Calculated properties

Experimentally, GaTe (monoclinic, C2/m) has a highest zone-centre phonon of 283.8 cm⁻¹ (angle-resolved polarized Raman).
Q: What does HSE06 give for NaCl-type gallium telluride (remark: without LO-TO splitting)?
A: The highest zone-center phonon frequency is 76 cm⁻¹.

Task: estimate the r2SCAN+SOC result for BaHfP2 (space group R-3m).
Answer: density of states within about 0.2 eV of the Fermi level 0.126 states/eV per atom